Calculated properties

At the PBE0 level, trigonal HfSSe in P3m1, No. 156 shows a theoretical E_g (direct) of 3.078 eV. According to PBE0@PBE, rhombohedral Al3GaO6 in R-3, No. 148 (+1.5% uniaxial strain along [0001]) has a theoretical E_g (direct) of 7.138 eV. Experimentally, Al3GaO6 (alloy, R-3c) has a band gap of 7.88 eV (film, XPS energy-loss onset). At the HSEsol level, quartz-type GeO2 shows a theoretical E_g (direct) of 5.293 eV. In experiments on it, the band gap is 6.6 eV (hexagonal, quartz type). At the HSE06@PBE level, InGaSe2 in P3m1 shows a theoretical E_g (direct) of 0.966 eV. At the HSE03 level, rhombohedral Al3ScO6 in R-3, No. 148 (on the lattice of GaAl3O6) shows a theoretical E_g (direct) of 7.442 eV. According to PW91, Ga2AlAs3 in P3m1 has a theoretical E_g (direct) of 0.499 eV. At the GFN1-xTB (tight binding) level, 2H-GeC (started as wurtzite) shows a theoretical E_g (direct) of 2.983 eV. According to PBEsol, InGaN2 in Cm (-1.5% biaxial strain in the (010) plane) has a theoretical E_g (direct) of 0.556 eV. In experiments on In0.5Ga0.5N (alloy, wurtzite, P63mc), the band gap is 1.75 eV (film, 295 K, optical absorption). At the r2SCAN+D3(BJ) level, Mo4S7Se in Cm (+0.8% biaxial strain in the (100) plane) shows a theoretical E_g (direct) of 1.424 eV. At the HSE06@PBE level, tetragonal Nb2SrLi2O7 in I4/mmm, No. 139 (+1.5% uniaxial strain along [001], other dimensions held) shows a theoretical E_g (direct) of 3.946 eV. At the PBE0 level, InCu7O4 in P2/m (+3% biaxial strain in the (100) plane) shows a theoretical E_g (direct) of 2.165 eV. According to PBE0@PBE, Cs2NaAlCl6 in Fm-3m (-2% biaxial strain in the (001) plane) has a theoretical E_g (direct) of 6.380 eV. According to GW (G0W0@PBEsol), rhombohedral MoS2 (-0.5% biaxial strain in the (0001) plane) has a theoretical E_g (direct) of 2.365 eV. At the PBE0@PBE level, K3NbO8 in I-42m (+3.6% biaxial strain in the (100) plane, other dimensions held) shows a theoretical E_g (direct) of 5.994 eV. At the HSE06@PBE level, trigonal Al3Ga2Y3N8 in P3m1, No. 156 shows a theoretical E_g (direct) of 2.919 eV. According to PBEsol, orthorhombic Pb3S2Se in Immm, No. 71 (+0.75% uniaxial strain along [100]) (remark: doubtful: the gap is so narrow that the bands may be crossed or inverted) has a theoretical E_g (direct) of 0.179 eV.